Simulation summary

ZnIr2Sn2 (No. 164) / PBEsol / average volume per atom 18 Å^3/atom
Sc2AlF9 (P-3m1), -0.8% biaxial strain in the (0001) plane / DD-r2SCANH / computed lowest direct band-gap energy E_dir 13.56 eV
CdAlAsSe (No. 160) / PET-OMat-S (machine-learned potential) / average volume per atom 26 Å^3/atom
Ba2MgPd (No. 160) / SG4 / average volume per atom 39 Å^3/atom
Ge5Si3 (No. 115) / HSE06 (remark: doubtful: it includes the strain energy of another functional's geometry) / formation energy per atom 0.0 eV/atom
Mg4CuZn (No. 97) / PBEsol / bulk elastic modulus 55 GPa
Zr2Pt2GaBi (I-42d) / WC / computed lowest direct band-gap energy E_dir 0.913 eV
Zr5Ni3 (No. 123) / HSEsol+SOC / average volume per atom 18 Å^3/atom
Ta4VN5 (P-6m2) / r2SCAN+SOC / formation energy per atom -1.3 eV/atom
ZrGeO4 (No. 141), biaxial ε_∥ = -0.5%, (001) plane / PBEsol / computed band gap E_g 4.3 eV
In3GaAs3Sb (No. 160) / HSE06 / computed lowest direct band-gap energy E_dir 0.310 eV / hole effective mass (harmonic mean over directions) 0.062 m0
BaSr3Mg2As4 (Cm) / r2SCAN / lowest zone-center optical phonon frequency (negative if imaginary) 68.68 1/cm / average high-frequency dielectric constant 7.611 / static refractive index n(0) averaged over directions 2.759
SrIrNiB2 (No. 119) / r2SCAN / average volume per atom 15 Å^3/atom
TiAgZn (No. 187), lattice parameters set to HfAgZn values / PBEsol (remark: without LO-TO splitting) / maximum zone-center phonon frequency (no LO-TO splitting) 187 1/cm
GaIn4As5 (No. 44) / LDA / computed band gap E_g 0.0 eV; vs expt.: In0.8Ga0.2As (alloy, zinc blende, F-43m): band gap = 0.52 eV (film, 300 K, photoluminescence)
Mo2GaC MAX phase (P63/mmc), +1% uniaxial strain along [1-100] / AM05 / average volume per atom 13 Å^3/atom
SrH2PbO2BrCl (No. 8), ε_[100] = +1%, uniaxial / PBEsol / lowest zone-center optical phonon frequency (negative if imaginary) 49.15 1/cm / average high-frequency dielectric constant 3.922 / static refractive index n(0) averaged over directions 1.980
KAg3HfSe4 (No. 215) / PBEsol / hole effective mass (harmonic mean over directions) 0.638 m0 / modulus of rigidity (Hill average) 3.25 GPa / Young's modulus E in the Hill approximation 9.45 GPa / elastic constant C11 52.56 GPa / elastic constant C12 25.83 GPa
CdHg2Mn2O5 (No. 160) / r2SCAN / net spin moment 1.0 μ_B/atom
orthorhombic KNbO3, biaxial ε_∥ = +0.8%, (010) plane / MS-B86bl / energy relative to the unstrained structure 1.219 meV/atom / mean biaxial stress (tension positive) 2.091 GPa
Ca2La4CoNi3 (Cm) / r2SCAN+SOC / density of states within about 0.2 eV of the Fermi energy 0.800 states/eV per atom
CuGaSn (No. 69) / BLYP (remark: doubtful: it includes the strain energy of another functional's geometry) / formation energy per atom 0.2 eV/atom
perovskite LaScO3, ε_[010] = +1.2%, uniaxial / r2SCAN+D3(BJ)-ATM / energy relative to the unstrained structure 1.228 meV/atom / longitudinal stress in uniaxial tension (+) or compression (−) 2.443 GPa
CdPbSSe (No. 156) / LDA / formation energy per atom -0.4 eV/atom